In the lab, bulk Ag2O (Pn-3m) shows a band gap of 1.2 eV (approximate value). At the WC level, a cuprite-type Ag2O(111) slab (d_slab = 5.4 Å) shows a calculated bandgap of 0.77 eV.

At the vdW-DF-cx level, an AlInO3(11-20) slab (space group No. 161) (d_slab = 7.7 Å) shows a VBM depth below vacuum of 6.63 eV.

At the DFT (PBEsol) level, Sb at the Si position in O2Si (space group No. 33) (25% Sb-doped) shows a net spin magnetic moment per cell of 1 μB and a largest atomic spin magnetic moment of 0.217 μB.

According to DFT (PBE), a Fe(001) slab (space group No. 225) (d_slab = 13.6 Å) (remark: doubtful) has a density of states N(E) averaged over approximately E_F ± 0.2 eV of 1.897 states/eV per atom.

According to DFT (PBEsol), an O5Ta2(010) slab (space group No. 65) (d_slab = 13.0 Å) has an average nearest-neighbor distance of 1.922 Å, a vertical distance between the film's topmost and bottommost nuclei of 10.97 Å and a shortest nearest-neighbor distance of 1.871 Å.

According to DFT-LDA, MgPbSeTe (space group R3m) has a conduction-band effective mass of 0.22 mₑ.

According to r2SCAN meta-GGA, CdSTe5Zn5 (space group No. 156) has a lattice parameter a of 4.284 Å and a unit-cell parameter c of 21.21 Å.

According to DFT (PBEsol), a neutral Ga-on-Al antisite defect in ordered Ga0.75Al0.25As0.25Sb0.75 (space group No. 160) (-1.5% biaxial strain in the (0001) plane of the ordered structure, 32-atom supercell, referenced to the pure elements) (remark: doubtful) has a defect formation enthalpy ΔH_f of 0.18 eV.

According to DFT (PBE), the (11-20) surface of CdZnTe2 (space group R3m) (9.0 Å film) has a VBM depth below vacuum of 5.29 eV.

According to HSE06@PBE, an AgAlLi2N2(100) slab (space group No. 31) (d_slab = 9.7 Å) (remark: doubtful: the cells may differ in a second way, such as a distortion that only some of them made, so their differences needn't come from the stated change) has a calculated bandgap of 1.90 eV.

At the PBEsol+D3(BJ) level, a neutral O monovacancy (next to 3 Mg and 3 Zn) in Mg2O3Zn (space group No. 11) (supercell size: 24 atoms, reference: pure elements) (remark: doubtful: it includes the strain energy of another functional's geometry) shows a defect formation enthalpy ΔH_f of 5.67 eV.

Measurements on bulk LaAlO3 (R-3c) find a band gap of 5.6 eV (single crystal, optical measurement). According to DFT (PBEsol), the (11-20) surface of rhombohedral LaAlO3 (space group R-3c) (5.4 Å film) has a calculated bandgap of 3.69 eV.